VH<sub>4</sub>O<sub>2</sub>Cl<sub>2</sub> [C2/m, #12], neutral Cl<sub>i</sub> center, 45-site supercell / TASK (remark: not the ground state) / total spin moment per cell 14 μB / largest on-site spin moment 2.673 μB
HfTe<sub>2</sub> [P-3m1, #164], neutral V<sub>Hf</sub> center, 27-atom supercell at -2.4% (0001) epitaxial strain / optB88-vdW (remark: doubtful) / N(E) within ~0.4 eV of E<sub>F</sub> 0.401 states/eV per atom
triclinic CuWO4 [P-1], (100) surface, 4.6 Å film / AM05 (remark: not the ground state) / net magnetization 0.0 μB/atom
Cs<sub>4</sub>PdPtTe<sub>4</sub> [C2/m, #12] / r2SCAN / mass density 5.727 g/cm^3 / mean nearest-neighbor separation 3.134 Å / length of lattice vector a 12.03 Å / lattice parameter b 8.447 Å / unit-cell edge length c 8.145 Å / cell angle beta (conventional cell) 109.7 °
Co<sub>7</sub>Cu [Imm2, #44] / LDA / computed electronic band gap 0.0 eV
IrB [P4/nmm, #129], (100) face, thickness t = 8.5 Å / HISS (remark: doubtful) / N(E) within ~0.2 eV of E<sub>F</sub> 0.330 states/eV per atom
Al<sub>2</sub>O<sub>3</sub> [Pm, #6], Sn<sub>Al</sub> center (site 6 of 6), site fraction 1/12 / TASK / computed width of the largest electronic gap close to E<sub>F</sub> 3.133 eV / computed highest occupied to lowest unoccupied eigenvalue gap 1.038 eV [measured: undoped Al2O3 (R-3c): band gap = 9.0 eV]
YScAg4 [P4/mmm], (101) surface, 10.0 Å film / r2SCAN / E<sub>vac</sub> − E<sub>F</sub> 4.2 eV
Zr<sub>3</sub>MoRu<sub>2</sub>Si<sub>3</sub> [Amm2, #38], (010) face, thickness t = 5.9 Å / r2SCAN / mean nearest-neighbor separation 2.555 Å / extent of the slab's atomic coordinates along the surface normal 4.472 Å / min. internuclear distance 2.394 Å
AgAl7 [P4/mmm], neutral Ag-on-Al antisite (site 3 of 4), 32-atom cell, Al-rich / PET-MAD-S 1.6 (machine-learned potential) / E<sub>f</sub> 0.1 eV
Ti<sub>2</sub>VSi<sub>2</sub> [P4/mbm, #127] / PET-MAD-S 1.6 (machine-learned potential) / volume per atom 14 Å³ per atom
Rb<sub>2</sub>PdH<sub>2</sub> [I4/mmm, #139], (001) face, thickness t = 12.7 Å / r²SCAN+rVV10+SOC / γ<sub>surf</sub> 0.2 J/m²
A15 V<sub>3</sub>Ni, Pb<sub>V</sub> center, site fraction 1/24 / r2SCAN / substitution energy E<sub>sub</sub> 1.8 eV
Sr<sub>2</sub>HFCl<sub>2</sub> [P-4m2, #115], neutral V<sub>Sr</sub> center, 24-site supercell / mBJ / total spin moment per cell 2 μB
Sc3Ir2In3 [P-62m] / PET-OMAD-S (machine-learned potential) / Voigt–Reuss–Hill shear modulus 52.92 GPa / modulus of elasticity (Hill average) 136.4 GPa / c<sub>11</sub> 183.8 GPa / c<sub>12</sub> 83.30 GPa / c<sub>13</sub> 74.94 GPa / c<sub>33</sub> 143.8 GPa
CaHfSiO<sub>5</sub> [C2/c, #15], B<sub>Si</sub> center, site fraction 1/4 / PBEsol / total spin moment per cell 1 μB / largest on-site spin moment 0.317 μB